Simulation summary

Sc$_4$CoAg$_2$Ga (R-3m); HSE; formation enthalpy -0.3 eV atom⁻¹
Zr$_4$N$_5$ (I4/m); PET-OMAD-S (machine-learned potential) (remark: without LO-TO splitting); top zone-centre optical mode 592 cm^-1
Cu$_2$ZrO$_3$ (P2$_1$/m); rVV10; theoretical band gap 0.9 eV
BaSrFeSbO$_6$ (F-43m); SevenNet-0 (machine-learned potential); polycrystalline longitudinal sound velocity 6.377 km s⁻¹; polycrystalline transverse sound velocity 3.651 km s⁻¹; Debye temperature from elastic wave velocities 508.7 K
W2Re3S6Se4 (Cm), at 4 GPa; LAK; theoretical band gap 0.0 eV
Co$_2$CuAl (P4/mmm); PET-OMat-S (machine-learned potential); C$_{44}$ 144.1 GPa; Voigt-Reuss-Hill Poisson ratio ν$_{VRH}$ 0.312; polycrystalline longitudinal sound velocity 5.946 km s⁻¹; polycrystalline transverse sound velocity 3.108 km s⁻¹; Debye temperature from elastic wave velocities 459.9 K
SiGe (Pmma); Tersoff (force field); atomic volume 21 Å^3/atom
C$_8$H$_8$Fe$_2$N$_8$O$_4$S$_2$ (P-1); r²SCAN+D3(BJ) (remark: doubtful: a label or description may not fit the structure that was computed); theoretical band gap 1.3 eV
Ni$_3$S (C2/m); r²SCAN; minimum first-shell coordination distance d$_{min}$ of Ni 2.167 angstrom; longest Ni–neighbour distance in the first coordination sphere 2.578 angstrom
Zr$_2$Ti$_5$C$_3$N$_4$ (R3m); AM05 (remark: doubtful: it includes the strain energy of another functional's geometry); formation enthalpy -1.6 eV atom⁻¹
K5CuAs2 (R-3m); GGA-PBEsol; atomic volume 30 Å^3/atom; vs observed: K5CuAs2 (P63/mmc): volume 29.38 Å³/atom (diffraction)
CoPdNi6 (P-6m2); EAM (force field); C$_{44}$ 49.34 GPa; Voigt-Reuss-Hill Poisson ratio ν$_{VRH}$ 0.325; polycrystalline longitudinal sound velocity 5.164 km s⁻¹; polycrystalline transverse sound velocity 2.629 km s⁻¹; Debye temperature from elastic wave velocities 387.9 K
K$_2$In$_2$IBr$_5$ (P1); GW (G0W0@HSE06); theoretical band gap 2.4 eV
Sn$_3$InN (Pm-3m); PET-OMAD-S (machine-learned potential); lowest zone-center optical phonon frequency (negative if imaginary) -155.3 cm^-1
CaTaNO2 (P4mm); SevenNet-l3i5 (machine-learned potential); Hill-averaged shear modulus G$_H$ 44.14 GPa; aggregate Young's modulus Y (VRH) 115.7 GPa; C$_{11}$ 275.6 GPa; C$_{12}$ 80.59 GPa; C$_{13}$ 85.89 GPa; C$_{33}$ 77.86 GPa
PtNiSi$_2$ (Pm), -0.8% biaxial strain in the (001) plane; LAK; D(E) averaged from about 0.4 eV below to about 0.4 eV above E$_F$ 0.277 states/eV per atom